Calculated properties

r²SCAN+rVV10 predicts that ZrOF2·6H2O in P2/m has a cell volume per atom of 9 A^3/atom.
r2SCAN gives cubic Au3NbTe4 in P-43m, cubic a cell volume per atom of 31 A^3/atom.
r²SCAN+U gives rhombohedral Ac2CoO6Rh in R-3, rhombohedral a cell volume per atom of 13 A^3/atom.
r2SCAN gives monoclinic MgNa2S4Si in Pc, monoclinic a cell volume per atom of 24 A^3/atom.
r2SCAN predicts that hexagonal H4Li3Rh4 in P-6m2, hexagonal has a cell volume per atom of 9 A^3/atom.
r2SCAN predicts that double perovskite Ba2O6SbY has a cell volume per atom of 15 A^3/atom.
In the lab, BiAsO4 (P21/c) shows a volume of 13.35 Å³/atom (diffraction). r²SCAN+D4 predicts that monoclinic bismuth arsenate in P21/m, monoclinic has a cell volume per atom of 15 A^3/atom.
r2SCAN gives tetragonal CuPt2Si6 in I4/mmm, tetragonal a cell volume per atom of 15 A^3/atom.
r2SCAN gives hexagonal Al6Rh4Sc in P-6m2, hexagonal a cell volume per atom of 16 A^3/atom.
Experiment gives Ba2N2Zn (I4/mmm) a volume of 22.51 Å³/atom (diffraction). r²SCAN+rVV10 predicts that tetragonal Ba2N2Zn in I4/mmm, tetragonal has a cell volume per atom of 22 A^3/atom.
Experimentally, Nb3Ir (Pm-3n) has a volume of 16.89 Å³/atom (diffraction). LDA gives Nb3Ir in Pm-3n a cell volume per atom of 16 A^3/atom.
PBEsol gives NaZnP in P63/mmc a cell volume per atom of 20 A^3/atom.